Calculated properties

Formula & Space group & System & experiment & Theory & Remark & Result \\
\hline
Au2AlBSe4 & I-4 & - & - & DFT (PBEsol) & - & density 7.346 g cm⁻³; average nearest-neighbour interatomic distance 2.244 Å; a-axis length 5.670 Å; cell parameter along the c axis 10.51 Å; Au-site bond length averaged over the 4 nearest neighbours 2.577 Å \\
MgZn2O3 & P3m1 & - & - & DFT (PBEsol) & without LO-TO splitting & highest optical phonon frequency at Γ 582 cm-1 \\
HfTiO4 & Cmmm & - & - & DD-RSH-CAM & - & calculated smallest direct gap 4.853 eV \\
Ba3Sn2O7 & Cmmm & -1.6% biaxial strain in the (100) plane & - & MACE-MPA-0 (machine-learned potential) & - & strain-induced change in total energy 3.262 meV per atom; average in-plane normal stress (+ tensile, − compressive) -1.989 GPa \\
Zr5Al2C2N & R-3m & - & - & PET-OMat-S (machine-learned potential) & - & Voigt–Reuss–Hill shear modulus 92.16 GPa; VRH Young's modulus 225.0 GPa; elastic stiffness c11 262.8 GPa; elastic stiffness c12 80.30 GPa; elastic stiffness c13 70.87 GPa; elastic stiffness c33 239.9 GPa \\
CaMg5InGa & C2/c & in the CaMg5AlGa lattice & - & DFT (PBEsol) & - & bulk modulus B 44 GPa \\
VMo2TaSe8 & P3m1 & uniaxial strain ∥ [11-20]: -1.5% & - & rev-vdW-DF2 & - & mean atomic volume 20.6 Å^3/atom \\
Sr2RhZn & P2_1/m & - & - & SevenNet-l3i5 (machine-learned potential) & - & bulk modulus B 27 GPa \\
Co5Pt4Ni & P3m1 & - & - & r2SCAN meta-GGA & - & net spin moment 1.18 μB per atom \\
CS14 & R-3m & (0001) in-plane biaxial strain of -1.5% & unstrained CS14 (R-3m): volume 25.30 Å³/atom (diffraction) & PET-OMAD-S+D3(BJ) (machine-learned potential) & - & mean atomic volume 22.1 Å^3/atom \\
BeNa2GeO4 & I-4 & - & - & DFT (PBEsol) & - & Voigt–Reuss–Hill shear modulus 43.73 GPa; VRH Young's modulus 112.1 GPa; elastic stiffness c11 181.6 GPa; elastic stiffness c12 47.47 GPa; elastic stiffness c13 69.04 GPa \\
C54 RuAl2 & - & - & a = 4.716, b = 8.011, c = 8.788 Å (powder, X-ray Rietveld refinement, on the paper's own axes), density 6.206 g/cm³ (X-ray) & r2SCAN meta-GGA & - & a-axis length 4.706 Å; cell length b 7.979 Å; cell parameter along the c axis 8.783 Å; density 6.244 g cm⁻³; average nearest-neighbour interatomic distance 2.570 Å; shortest interatomic distance involving Ru 2.570 Å \\
tetragonal MgF2 & - & +3% biaxial (110) strain at constant perpendicular cell length & - & DFT-LDA & - & strain-induced change in total energy 16.11 meV per atom; average in-plane normal stress (+ tensile, − compressive) 7.332 GPa \\
BaAg2O2 & I4_1/amd & - & - & HSE06 hybrid DFT & - & calculated smallest direct gap 3.083 eV \\
Ti2RuRhCo2Al2 & P-4m2 & - & - & DFT (PBEsol) & - & ΔEf -0.77 eV per atom \\
Ca3Ga3Si2SbO14 & P321 & - & - & mBJ & - & calculated bandgap energy 5.64 eV \\
SrY4Ag5 & P4/mmm & - & - & DFT (PBEsol) & - & bulk modulus B 64 GPa \\
Nb4Sn4BiSb3 & I4mm & - & - & PET-OMat-S (machine-learned potential) & - & lowest zone-centre optic mode frequency (negative when imaginary) 59.88 cm-1 \\
M'-YTaO4 & P2/c & strained +3.6% in shear between [010] and [001] & - & DFT (PBEsol) & - & harmonic average of the effective mass of holes over crystal directions 1.838 m_0; strain-induced change in total energy 3.068 meV per atom; tangential stress 2.251 GPa \\
TiFe4Ir & F-43m & uudd state & - & HSE06 hybrid DFT & - & net spin moment 0.13 μB per atom \\
ErCuGe & P63/mmc & - & - & DFT (PBEsol) & - & density 9.110 g cm⁻³; average nearest-neighbour interatomic distance 2.618 Å; a-axis length 4.181 Å; cell parameter along the c axis 7.306 Å; Er-site bond length averaged over the 14 nearest neighbours 3.117 Å \\
RaMgBiH & P3m1 & - & - & r2SCAN meta-GGA & - & Debye temperature from elastic wave velocities 198.0 K \\
NbSn2S2Se4 & P3m1 & +2.4% biaxial (0001) strain at constant perpendicular cell length & - & r2SCAN+D3(BJ) & - & average nearest-neighbour interatomic distance 2.684 Å; shortest bond length from Se to its first coordination sphere 2.732 Å; distance from selenium to the furthest atom in its first coordination sphere 3.450 Å \\
Cd3Pb4S3Se4 & R3m & - & - & MACE-MPA-0 (machine-learned potential) & - & mean atomic volume 25.8 Å^3/atom \\
Cu6TaVTe8 & P-4m2 & +3% biaxial (110) strain at constant perpendicular cell length & - & r2SCAN meta-GGA & - & harmonic average of the effective mass of holes over crystal directions 0.463 m_0; strain-induced change in total energy 10.42 meV per atom; average in-plane normal stress (+ tensile, − compressive) 2.114 GPa \\
CsCl-type RhFe & - & - & ordered moment 3 μB (CsCl structure, for Fe, neutron scattering) & TM & - & electronic DOS in a window of about ±0.2 eV centered on the Fermi energy 0.983 states/eV per atom; average vF 3.124 10⁵ m/s; spin polarization near the Fermi level -80.83 %; maximum spin magnetic moment on a single atom 3.185 Bohr magnetons \\
ordered Bi2Te2Se0.5S0.5 & P2/m & uniaxial strain ∥ [010]: -1.5% & - & GW (G0W0 from r2SCAN) & - & calculated smallest direct gap 0.754 eV \\
Ca3SnSe4 & P4/mmm & - & - & vdW-DF-cx & - & mean atomic volume 26.3 Å^3/atom \\
V2WSi6 & C222 & uniaxial [001] strain of +2%, laterally clamped & - & r2SCAN meta-GGA & doubtful & strain-induced change in total energy 7.265 meV per atom \\
2H-VTe2 & - & - & - & PBEsol+DMFT & - & maximum PM-phase persistent d-shell moment 0.812 Bohr magnetons; max. instantaneous d moment 2.017 Bohr magnetons; m*/m_band 1.833 \\
CuAu-ordered AgInSe2 & P-4m2 & - & - & HSE06 hybrid DFT & doubtful: it includes the strain energy of another functional's geometry & ΔE relative to the I-42d configuration 11.73 meV per atom \\
Y3NiAg2 & P4/mmm & - & - & DFT (PBEsol) & - & mean atomic volume 21.4 Å^3/atom \\